First-principles data

Formula	Space group	Case	Functional	Result	experiment
Ti2AlC MAX phase	P63/mmc	neutral Al-on-C antisite, 32-atom cell	r²SCAN	density of states within about 0.4 eV of the Fermi level 0.443 states/eV per atom	-
orthorhombic tridymite (SiO2)	C2221	-	BKS (force field)	volume 14.8 Å³/atom	volume = 15.08 Å³/atom (diffraction)
monoclinic ZrO2	P21/c	Hf substituting for Zr, 1 in 8	TPSS	calculated widest gap near the Fermi level 3.759 eV; calculated gap between filled and empty levels 3.759 eV	undoped ZrO2 (P21/c): band gap = 5.5 eV
ordered Mg0.5Zn0.5O	P3m1	silver dopant on a zinc site, +3% (0001) epitaxial strain, dopant fraction 1/9	DFT-LDA	net spin moment of the cell 1 μB; largest spin moment on one atom 0.360 μB	-